Computed values

DFT-PBEsol predicts that TiCuTlSe3 in P2_1/m, #11 (remark: doubtful: the gap is so narrow that the bands may be crossed or inverted) has a computed Eg^dir of 0.194 eV.
DFT (LDA) predicts that GaAsAl4N2P4 in Cm (on the lattice of InGaAl4N2P4) has a computed Eg^dir of 0.659 eV.
GW (G₀W₀@HSE06) gives NiBeMg5Se8 in Immm, #71 a computed Eg^dir of 1.797 eV.
hybrid DFT (HSE06) gives SnMgC2N4 in R-3m, #166 a computed Eg^dir of 2.911 eV and a directionally averaged hole effective mass (harmonic mean) of 3.345 m0.
hybrid DFT (HSE06) predicts that Rb3CoH6 in Fm-3m has a computed Eg^dir of 4.467 eV and a median photon energy of the optical transitions of 8.318 eV.
HSE06+D3(BJ) gives Al2MgGeO6 in P-3m1, #164 a computed Eg^dir of 1.626 eV and a median photon energy of the optical transitions of 12.82 eV.
evGW0@r²SCAN gives CdHgZn4S6 in P3m1 a computed Eg^dir of 1.900 eV.
DFT (r2SCAN) predicts that Pb3Mg2S3Se2 in Imm2, #44 (at 8 GPa) has a computed Eg^dir of 0.780 eV.
r²SCAN+D3(BJ) gives Pt2TiS3Se3 in P3m1, #156 (on the lattice of ZrPt2S3Se3) a computed Eg^dir of 0.326 eV.
PBE0 predicts that Sn2Si5C in I-4, #82 has a computed Eg^dir of 1.526 eV.
hybrid DFT (HSE06) predicts that Sn3GeSi10 in R3m has a computed Eg^dir of 0.701 eV.
non-SCC DFTB+LJ (tight binding) gives coronene (C24H12) (at 6 GPa) a computed Eg^dir of 2.780 eV. In experiments on C24H12 (P21/c), the optical gap is 2.8 eV (film, 100 nm, electron energy-loss spectroscopy).
hybrid DFT (HSE06) predicts that Mg2PN3 in Cmce, #64 has a computed Eg^dir of 4.601 eV and a median photon energy of the optical transitions of 10.19 eV.
HSEsol gives Cs2TiF2I4 in C2/m a computed Eg^dir of 1.868 eV and a median photon energy of the optical transitions of 7.630 eV.
evGW0@r²SCAN gives B4SbAsP2 in Pm, #6 (+3% shear strain between [010] and [001]) a computed Eg^dir of 1.326 eV.
B3LYP predicts that Zr2K2O5 in C2/m, #12 has a computed Eg^dir of 5.601 eV and a median photon energy of the optical transitions of 10.39 eV.